Computed values

formula & symmetry & method & remark & formation energy [eV per atom] & experiment \\
\hline
LaSbAl$_2$O$_6$ & R3, rhombohedral & PBEsol & - & -2.82 & - \\
CaHfAl$_5$Sb$_5$ & Cm, monoclinic & PBE & doubtful: it includes the strain energy of another functional's geometry & -0.12 & - \\
PbZrO$_3$ & Amm2, orthorhombic & PBEsol & - & -2.55 & - \\
CuSe & Fm-3m, cubic & PBE+D3(BJ) & - & -0.07 & CuSe (P63/mmc): formation enthalpy -39.6 kJ/mol (at 298 K, by calorimetry) \\
Hf3P2S3 & P-62m & PBE & - & -1.14 & - \\
CdF$_2$ & P4$_2$/mnm, tetragonal & PET-MAD-S 1.6+D3(BJ) (machine-learned potential) & - & -2.46 & CdF2 (Fm-3m): formation enthalpy -2.42 eV/atom (298 K, thermochemical tables) \\
PbAl$_2$TiO$_6$ & I-42m, tetragonal & SevenNet-l3i5 (machine-learned potential) & - & -2.36 & - \\
KBaI3 & Pnma & PBEsol+D3 & doubtful: it includes the strain energy of another functional's geometry & -1.93 & - \\
Al5GaAs6 & P31m & PBE+D3 & doubtful: it includes the strain energy of another functional's geometry & -0.45 & - \\
Hf$_2$Ti$_2$CN$_3$ & R3m, rhombohedral & PET-OMAD-S (machine-learned potential) & - & -1.71 & - \\
SrCaTiSnO$_6$ & Pmm2, orthorhombic & MACE-MPA-0 (machine-learned potential) & - & -2.78 & - \\
monoclinic Hg₇SeSTe₅ & Cm & r2SCAN & doubtful & -0.19 & - \\
TiMoCN & R3m, rhombohedral & PW91 & doubtful: it includes the strain energy of another functional's geometry & -0.79 & - \\
tetragonal NaTaO3 & P4/mbm & PBEsol & - & -2.72 & NaTaO3 (orthorhombic perovskite, Pnma): formation enthalpy -1378 kJ/mol (powder, 298 K, oxide melt solution calorimetry with thermochemical cycle) \\
Mn$_6$GaBi & P-6m2, hexagonal & SevenNet-0 (machine-learned potential) & - & 0.25 & - \\
PdAl2Si2 & P-3m1 & LDA & - & -0.10 & - \\
ZnO & P4/nmm, tetragonal & rev-vdW-DF2 & - & -1.15 & ZnO (P63mc): formation enthalpy -348.28 kJ/mol, or -1.8048 eV/atom (298.15 K) \\
AuAg$_2$NiIn & R3m, rhombohedral & SevenNet-l3i5 (machine-learned potential) & - & 0.08 & - \\
TaHf$_2$VC$_2$ & Cm, monoclinic & PET-OMAD-S (machine-learned potential) & - & -0.59 & - \\
Co2PtSi6 & Immm & PBE & - & -0.47 & - \\
TiPtSSe$_3$ & P3m1, trigonal & r²SCAN+D3(BJ) & - & -0.92 & - \\
Zr$_2$MoHfSi$_4$ & Pm, monoclinic & SCAN & - & -0.68 & - \\
Fe$_3$Co$_2$Mn$_7$ & P-4m2, tetragonal & RPBE & doubtful: it includes the strain energy of another functional's geometry & 0.20 & - \\
KLaSnRuO$_6$ & F-43m, cubic & MACE-MPA-0 (machine-learned potential) & - & -1.92 & - \\